{"formula": "MnCo3Ga2", "sg": "P-3m1", "case": "neutral cobalt vacancy (V(Co)) (next to 5 Ga and 3 Mn), 36-site supercell, all Δμ = 0 relative to the elemental phases", "xc": "SOGGA", "remark": "doubtful: it includes the strain energy of another functional's geometry", "formation energy [eV]": 1.27}
{"formula": "Hf3Si", "sg": "I-4", "xc": "r²SCAN+D3(BJ)-ATM", "formation energy [eV/atom]": -0.55}
{"formula": "Ag2HgGeSOTe2", "sg": "P1", "xc": "GGA-PBEsol", "remark": "doubtful: the cell and its end members may not have kept one structure", "energy of mixing from Ag2HgGeS2Te2 and Ag2HgGeO2Te2 in the C2 structure [meV/atom]": 32.51}
{"formula": "MgV2O4", "sg": "I41/amd", "case": "tantalum-on-magnesium substitution (Ta(Mg)), 1 out of 4", "xc": "GGA-PBEsol", "remark": "not the ground state; doubtful: the cells may differ in a second way, such as a distortion that only some of them made, so their differences needn't come from the stated change", "substitution energy [eV]": 3.60}
{"formula": "cubic barium zirconium oxide", "expt.": "band gap 5.02 eV (powder, diffuse reflectance)", "xc": "TASK", "computed widest gap near the Fermi level [eV]": 4.446, "computed gap between filled and empty levels [eV]": 4.446}
{"formula": "Sr3OsO6", "sg": "P-1", "xc": "r2SCAN meta-GGA", "lattice constant a [Å]": 5.819, "lattice constant b [Å]": 5.844, "lattice constant c [Å]": 5.944}
{"formula": "ordered Sc0.25In0.25Al0.5N", "sg": "Pmm2", "case": "zinc-on-aluminum substitution (Zn(Al)) (site 1 of 2), 1 out of 8", "xc": "r2SCAN meta-GGA", "lattice constant a [Å]": 3.038, "lattice constant b [Å]": 4.427, "lattice constant c [Å]": 6.119, "mean distance from the doped site to its 6 nearest neighbours [Å]": 2.186, "change in volume per atom [%]": 1.006}
{"formula": "Pd6Cu2B", "sg": "Fm-3m", "case": "lithium-on-palladium substitution (Li(Pd)), 1 out of 24", "xc": "r2SCAN meta-GGA", "remark": "doubtful", "density of states within about 0.4 eV of the Fermi level [states/eV per atom]": 0.457}
{"formula": "eta-AuSn4", "sg": "Ccce", "expt.": "AuSn4 (η, Aea2): formation enthalpy -38.7 kJ/mol, or -0.0802 eV/atom (273 K)", "xc": "GGA-PBEsol", "formation energy [eV/atom]": -0.13}
{"formula": "(110) WIr2Al surface", "sg": "P4/mmm", "case": "t_film = 8.0 Å", "xc": "r2SCAN meta-GGA", "mean distance to the nearest neighbour [Å]": 2.559, "distance between the film's outermost nuclei [Å]": 6.528, "shortest distance between two atoms [Å]": 2.478}
{"formula": "(10-10) Co5Ni surface", "sg": "P-62m", "case": "t_film = 7.4 Å", "xc": "HSE06 hybrid DFT", "remark": "doubtful: it includes the strain energy of another functional's geometry", "surface energy [J/m2]": 1.19}
{"formula": "NaScAs2O7", "sg": "C2", "xc": "HSE06 hybrid DFT", "computed widest gap near the Fermi level [eV]": 5.930, "computed gap between filled and empty levels [eV]": 5.930}
{"formula": "ordered W0.5Mo0.5", "sg": "Amm2", "xc": "GGA-PBEsol", "density of states within about 0.2 eV of the Fermi level [states/eV per atom]": 0.544}
{"formula": "La8Rh5Co", "sg": "I-4", "case": "silver-on-rhodium substitution (Ag(Rh)) (site 1 of 2), 1 out of 10", "xc": "r²SCAN+SOC", "density of states within about 0.4 eV of the Fermi level [states/eV per atom]": 0.598}
{"formula": "Cu3Mo2O9", "sg": "P-1", "case": "W substituting for Mo (site 2 of 2), 1 in 4", "xc": "PBEsol+DMFT", "largest lasting moment of a d shell in the paramagnet [μB]": 0.860, "largest instantaneous moment of a d shell [μB]": 0.946}
{"formula": "(100) Hg2ZnSTe2 surface", "sg": "I-4m2", "case": "t_film = 6.5 Å", "xc": "HSEsol", "ionization energy [eV]": 5.49}
{"formula": "Bi3SbSeTe5", "sg": "Cm", "xc": "r²SCAN+D3(BJ)", "computed widest gap near the Fermi level [eV]": 0.600, "computed gap between filled and empty levels [eV]": 0.600}
{"formula": "lead palladium oxide", "sg": "Imma", "case": "nickel-on-palladium substitution (Ni(Pd)), 1 out of 8", "xc": "GGA-PBEsol", "density of states within about 0.4 eV of the Fermi level [states/eV per atom]": 0.124}
{"formula": "Ag2HgSnTe4", "sg": "I-42m", "case": "neutral Te-on-Ag antisite, 32-atom cell", "xc": "GGA-PBEsol", "computed gap between filled and empty levels [eV]": 0.000}
{"formula": "SrMgZn2Si2", "sg": "P-3m1", "xc": "MACE-MPA-0 (machine-learned potential)", "remark": "without LO-TO splitting", "highest zone-center phonon frequency [cm-1]": 251}
{"formula": "Bi2In3SbTe9", "sg": "Cm", "case": "2D sheet, number of layers: 2", "xc": "HSE06+D3", "computed smallest direct gap [eV]": 0.956}
{"formula": "(010) IrPtGe2 surface", "sg": "P21/m", "case": "t_film = 7.4 Å", "xc": "r2SCAN meta-GGA", "density of states within about 0.2 eV of the Fermi level [states/eV per atom]": 0.471}
{"formula": "(100) HgGeSe surface", "sg": "Pmn21", "case": "t_film = 7.8 Å", "xc": "HISS", "computed band gap [eV]": 0.70}
{"formula": "ZrPd6Bi", "sg": "P4/mmm", "xc": "r2SCAN meta-GGA", "density of states within about 0.4 eV of the Fermi level [states/eV per atom]": 0.411}
{"formula": "Sc3RhNi2", "sg": "P4/mmm", "case": "(110) surface, 8.9 Å film", "xc": "r²SCAN+rVV10", "work function [eV]": 3.85}
{"formula": "hafnium(IV) oxide", "sg": "P42/nmc", "expt.": "HfO2 (P21/c): volume 11.53 Å³/atom (diffraction)", "xc": "r2SCAN meta-GGA", "volume [Å³/atom]": 10.9}
{"formula": "(010) SrVO3 surface", "sg": "P21/m", "case": "t_film = 7.9 Å", "xc": "DFT-LDA", "ionization energy [eV]": 2.64}
{"formula": "TlBO3", "sg": "R-3c", "xc": "MACE-MPA-0 (machine-learned potential)", "formation energy [eV/atom]": -1.71}
{"formula": "Ca2C3", "sg": "Pnnm", "expt.": "Ca2C3 (monoclinic C2/m): bulk modulus 84 GPa (synchrotron powder XRD on decompression)", "xc": "PET-MAD-S 1.6 (machine-learned potential)", "bulk modulus [GPa]": 70}
{"formula": "(111) Tl2ReCl6 surface", "sg": "Fm-3m", "case": "t_film = 22.5 Å", "xc": "HSE06 hybrid DFT", "remark": "not the ground state", "computed band gap [eV]": 2.66}
{"formula": "AuCu6Sn5", "sg": "P-6m2", "case": "neutral tin self-interstitial (Sn(i)), cell size N_atoms = 36", "xc": "r2SCAN meta-GGA", "density of states within about 0.4 eV of the Fermi level [states/eV per atom]": 0.317}
{"formula": "(100) VPd2NiGe2 surface", "sg": "P21/m", "case": "t_film = 6.2 Å", "xc": "r²SCAN+rVV10", "density of states within about 0.2 eV of the Fermi level [states/eV per atom]": 0.716}